CeCoGe3 (I4mm): calculated and measured properties

Net moment
- calculated, r²SCAN: 0 μB/atom
- expt.: 0.086 μB (saturation moment per atom, single crystal, in a saturating field, along c, magnetization)

Lattice constant c
- calculated, PBEsol: 9.633 Å
- calculated, r²SCAN: 9.692 Å
- expt.: 9.835 Å (BaNiSn3 type)

Band gap
- calculated, r²SCAN: 0.00 eV
- calculated, r2SCAN+SOC: 0.00 eV
- calculated, HSE06: 0.00 eV
- calculated, PBEsol+SOC: 0.00 eV
- calculated, LDA: 0.00 eV
- calculated, optPBE-vdW: 0.00 eV
- calculated, r2SCAN-L: 0.00 eV
- calculated, PBEsol: 0.00 eV
- expt.: 0 eV (BaNiSn3 type, a metal, no gap)

Volume
- calculated, PBEsol: 17.43 Å³/atom
- calculated, LDA: 17.13 Å³/atom
- calculated, HSE06: 17.41 Å³/atom
- calculated, PET-OMat-S (machine-learned potential): 18.24 Å³/atom
- calculated, r2SCAN+SOC: 17.84 Å³/atom
- calculated, r²SCAN: 17.81 Å³/atom
- expt.: 18.34 Å³/atom (diffraction)

Lattice constant a
- calculated, PBEsol: 4.254 Å
- calculated, r²SCAN: 4.287 Å
- expt.: 4.319 Å (BaNiSn3 type)
- expt.: 4.319 Å (diffraction)